DFT results

The (010) surface of Ta3Al (Cmcm) (9.5 Å film) was studied in PBEsol, where its density of states N(E) averaged over approximately EF ± 0.2 eV equals 0.916 states/eV per atom. The (100) surface of HfPdGa2 (Pnma) (13.0 Å film) was studied in r2SCAN, where its mean nearest-neighbour distance equals 2.586 Å, its slab thickness between the outermost nuclei equals 12.19 Å and its min. internuclear distance equals 2.423 Å. Within PBEsol, the (10-10) surface of hexagonal YH3O3 (P63/m) (10.8 Å film) is found to have an electron affinity (EA) of 1.81 eV. In the lab, BaZr0.5Ti0.5O3 (alloy, Pm-3m) shows a band gap of 3.3 eV (diffuse reflectance). Within HISS, ordered BaZr0.5Ti0.5O3 (Fm-3m) is found to have a calculated maximum gap around the Fermi energy of 4.686 eV and a calculated HOMO-LUMO gap of 4.686 eV. A W_{Nb} center in VNbO4 (Pmma) (1 in 4) was studied in HSE06, where its calculated maximum gap around the Fermi energy equals 0.851 eV, its calculated HOMO-LUMO gap equals 0.851 eV, its cell spin magnetic moment equals 9 μ_B and its max. atomic spin moment ms equals 1.799 μ_B. Co3Ni (R-3m) was studied in r2SCAN, where its density of states N(E) averaged over approximately EF ± 0.2 eV equals 0.847 states/eV per atom, its mean Fermi velocity ⟨vF⟩ equals 3.634 10⁵ m/s, its spin polarization ratio near the Fermi energy equals -69.61 % and its max. atomic spin moment ms equals 1.930 μ_B. A Fe_{Ir} center in Mo2Ir3Rh3 (P-6m2) (1 in 9) was studied in LDA (remark: doubtful: it includes the strain energy of another functional's geometry), where its substitution energy equals 0.50 eV. FeCo4Pt5 (Pmmm) was studied in EAM (force field), where its B0 equals 231 GPa. A C_{N}^0 center (site 2 of 4) in Zr3Nb5C4N4 (P1) (32-atom cell) was studied in HSE06, where its density of states N(E) averaged over approximately EF ± 0.4 eV equals 0.260 states/eV per atom. A Te_{P} center (site 2 of 3) in In6N2P3Sb (Pm) (1 in 6) was studied in PET-OMat-S (machine-learned potential), where its substitution energy equals 0.13 eV. In experiments on bulk PdTl2 (C16, I4/mcm), the band gap is 0 eV (a metal, no gap). The (101) surface of PdTl2 (I4/mcm) (8.7 Å film) was studied in r2SCAN, where its calculated bandgap equals 0.00 eV. Zr2In3 (P4/m) was studied in PET-OMat-S (machine-learned potential), where its formation energy equals -0.32 eV per atom. Within PBEsol, the (010) surface of FePd6Au5 (Cmmm) (6.0 Å film) is found to have a surface formation energy of 1.53 J/m^2. A neutral Ni vacancy (site 1 of 2) in Ni3Ag3Sn2 (Pmm2) (32-atom cell) was studied in r2SCAN, where its density of states N(E) averaged over approximately EF ± 0.4 eV equals 0.571 states/eV per atom. The (010) surface of K2AuCoO4 (Amm2) (11.1 Å film) was studied in r2SCAN, where its electron affinity (EA) equals 2.97 eV. The (100) surface of CaTaIr (P4/nmm) (8.9 Å film) was studied in PBEsol, where its electron work function equals 3.66 eV. A Zr_{Ti} center in AgMnTiS4 (Imma) (1 in 4) was studied in MACE-MPA-0 (machine-learned potential), where its substitution energy equals -0.50 eV. Within r2SCAN, a Se_{S}^0 center in La4IrSe2S (P2/m) (32-atom cell) is found to have an average outward relaxation of the first-neighbor shell around the defect of 0.051 Å and a largest atomic shift in the host crystal of 0.059 Å. The (010) surface of Ga3NAsSb (Imm2) (7.8 Å film) was studied in LDA (remark: doubtful: it includes the strain energy of another functional's geometry), where its surface formation energy equals 0.46 J/m^2. Within r2SCAN, the (001) surface of NbWMo2C2 (P21) (6.1 Å film) is found to have a density of states N(E) averaged over approximately EF ± 0.2 eV of 0.694 states/eV per atom. The (11-20) surface of InSnBr3 (R-3) (7.8 Å film) was studied in WC (remark: doubtful: it includes the strain energy of another functional's geometry), where its surface formation energy equals 0.17 J/m^2. Within PBEsol, the (010) surface of Co4PdNi3 (C2/m) (5.0 Å film) is found to have a total magnetic moment per atom of 1.20 μB per atom. A thin film exposing the (110) face of ZrCu2In (about 9 Å thick, with Au for the outermost Cu) was studied in LDA (VWN), where its density of states N(E) averaged over approximately EF ± 0.2 eV equals 0.604 states/eV per atom. Cl substituting for F in AgTeF6 (P-31c) (1 in 24) was studied in SOGGA, where its density of states N(E) averaged over approximately EF ± 0.4 eV equals 0.202 states/eV per atom.